Computed values

GFN1-xTB (tight binding) predicts that Ga$_4$As$_3$Bi (P-43m) has a volume of 27.3 Å³/atom.

r2SCAN+rVV10 predicts that SnSTe (P63mc) has a volume of 27.2 Å³/atom.

rVV10 predicts that ordered Sr$_{0.5}$Ca$_{0.5}$ScNO (Pm) has a volume of 16.9 Å³/atom.

r2SCAN meta-GGA predicts that Ni4AgSb (C2/m) (remark: without LO-TO splitting) has a highest zone-center phonon frequency of 246 cm-1.

SCAN predicts that V (Im-3m) (body-centred cubic before optimization) has a computed band gap of 0.00 eV. In the lab, it shows a band gap of 0 eV (a metal, no gap).

r2SCAN+rVV10 gives Lu$_2$OSeF$_2$ (R-3m) a hole mass (harmonic mean over directions) of 0.629 m_e.

HSE06 hybrid DFT gives MnInGaTe$_4$ (I-4) (remark: not the ground state) a volume of 33.6 Å³/atom.

SevenNet-l3i5 (machine-learned potential) predicts that La$_2$Ni$_4$AsPN$_2$ (Amm2) has a bulk modulus of 148 GPa.

r2SCAN-L gives VCrIr$_3$Mn$_3$ (P-6m2) (ε_[11-20] = +2%, uniaxial) a volume of 12.7 Å³/atom.

r2SCAN+rVV10 predicts that W$_2$O$_2$ClF$_5$ (C2/m) has a computed band gap of 0.00 eV.

r2SCAN meta-GGA gives Cd2Sc3InO8 (R-3m) a volume of 13.2 Å³/atom.

DFT (PBEsol) predicts that TiAl7 (Fm-3m) has a lowest optical phonon at the zone centre (negative if imaginary) of 128.7 cm⁻¹, an electron-phonon coupling constant λ of 0.609 and an electrons' mean free path at 300 K of 5.361 nm.

HSE06 hybrid DFT predicts that FrCs3Br4 (Cmmm) has a density of 3.873 g/cm³, a mean distance to the nearest neighbour of 3.681 Å, a lattice constant a of 10.45 Å, a lattice constant b of 14.78 Å, a lattice constant c of 5.225 Å and a mean distance from the Cs site to its 6 nearest neighbours of 3.686 Å.

DFT (PBEsol) gives NbVFe$_2$Sb$_2$ (P-4m2) a computed band gap of 0.22 eV.

HSE06 hybrid DFT predicts that NaBi2TaO6 (R3) (+3% biaxial strain in the (10-10) plane) has a computed band gap of 4.11 eV.

DFT-LDA gives Hf$_2$MnPd (Fm-3m) a density of states within about 0.2 eV of the Fermi level of 0.803 states/eV per atom and a mean Fermi velocity of 3.749 10⁵ m/s.

r2SCAN+D3(BJ) predicts that ordered Zr$_{0.75}$Ti$_{0.25}$S$_2$ (R-3m) (at a pressure of 2 GPa) has a lowest optical phonon at the zone centre (negative if imaginary) of 53.91 cm⁻¹.

MS0 predicts that InScCu$_2$O$_2$Te$_2$ (P4mm) (at a pressure of 10 GPa) has a volume of 15.7 Å³/atom.

HSE06 hybrid DFT predicts that NaZr$_2$PTe$_2$ (R-3m) (remark: without LO-TO splitting) has a highest zone-center phonon frequency of 358 cm-1.

DFT (PBEsol) predicts that TiAl$_3$ (Pmmm) has an elastic Debye temperature of 611.6 K. In the lab, TiAl3 (I4/mmm) shows a Debye temperature of 681 K (single crystal, 295 K, from elastic constants, ultrasonic velocities).

r2SCAN meta-GGA predicts that V2Rh3 (Immm) (at 12 GPa) has a lowest optical phonon at the zone centre (negative if imaginary) of 100.6 cm⁻¹.

HSE06+D3(BJ) gives Zr$_3$S$_5$Se (Cm) a volume of 21.8 Å³/atom.

DFT (PBEsol) gives ordered CsCd$_{0.5}$Zn$_{0.5}$P (P-6m2) an elastic constant C33 of 51.73 GPa, an elastic constant C44 of 14.76 GPa, a Poisson's ratio (Hill average) of 0.241, a longitudinal speed of sound in a polycrystal of 3.673 km/s, a transverse speed of sound in a polycrystal of 2.144 km/s and an elastic Debye temperature of 228.5 K.

DFT (PBEsol) predicts that LaAg$_3$Zn$_2$ (P6/mmm) (at the lattice parameters of LaPt$_3$Zn$_2$) has a resistivity times mean free path, ρλ (along c) of 7.479 10⁻¹⁶ Ω m².